Simulation summary

Calculations on hexagonal AlCd3Ba2 (P63/mmc) with r²SCAN+rVV10 yield a ΔE_f of -0.32 eV/atom. With hybrid DFT (HSE06), we obtain for monoclinic ZnRb3P2H (Cm) a theoretical smallest valence-to-conduction band separation at the same k-point of 2.06 eV. With DFT (r2SCAN), we obtain for monoclinic Li2SiO3 (C2/c) a density of 3.43 g/cc, an energy relative to the most stable decomposition products of 168 meV/atom and a cohesive energy of 5.29 eV/atom. As measured, Li2SiO3 (Cmc21) has a density of 2.48 g/cm³. Calculations on triclinic FeO (P-1) with r²SCAN+U yield a largest atom-resolved magnetic moment of 3.38 Bohr magnetons, a volume magnetization μ_0M of 0.00 T and an energy by which FM order is favored over the best competing order of -52 meV per magnetic atom. Measurements on FeO (Fm-3m) find an ordered moment of 4.03 μB (for Fe, for the composition Fe₀.₉₉O, at 8 K, by neutron diffraction, on a powder). With DFT (r2SCAN), we obtain for trigonal Al4MgCeC4 (P-3m1) a ΔE_f of -0.29 eV/atom. Calculations on Ti3Pd3GeP2 (P-62m) with DFT (r2SCAN) yield a modulus of rigidity (G) of 78 GPa and a tensile modulus of 203 GPa. Calculations on LiAg2F4 (I-42m) with DFT (r2SCAN) yield a ΔE_f of -1.74 eV/atom. Calculations on tetragonal PtMnAs (P4/nmm) with DFT (r2SCAN) yield a ΔE_f of -0.32 eV/atom. Calculations on orthorhombic Lu3CsO5 (Pmmm) with DFT (r2SCAN) yield a theoretical band-gap energy of 4.33 eV. Calculations on tetragonal PdLi2H4 (I4/mmm) with DFT-PBE yield a mean atomic volume of 9.5 Å3/atom. With DFT (r2SCAN), we obtain for SiP2O7 (P21/c) a total magnetic moment per atom of 0.00 μB/atom. Calculations on InCrSe3 (R3m) with r²SCAN+rVV10 yield a density of 5.86 g/cc, a cohesive energy of 3.58 eV/atom and an electronic density of states at the Fermi level N(E_F) of 0.068 per eV per atom. Calculations on monoclinic MnPbO3 (P2/c) with r²SCAN+rVV10 yield a density of 7.34 g/cc, an energy relative to the most stable decomposition products of 140 meV/atom, a cohesive energy of 4.69 eV/atom and an electronic density of states at the Fermi level N(E_F) of 0.33 per eV per atom. Calculations on hexagonal IrTeCl (P63mc) with r²SCAN+D4 yield a ΔE_f of -0.46 eV/atom. Calculations on orthorhombic Ni4LaSi (Cmmm) with DFT-PBE yield a ΔE_f of -0.54 eV/atom. Calculations on hexagonal Eu3Li3SbAs2 (P-62m) with DFT-PBE yield a density of 5.87 g/cc, an energy relative to the most stable decomposition products of 1 meV/atom, a cohesive energy of 3.16 eV/atom and an electronic density of states at the Fermi level N(E_F) of 0.15 per eV per atom.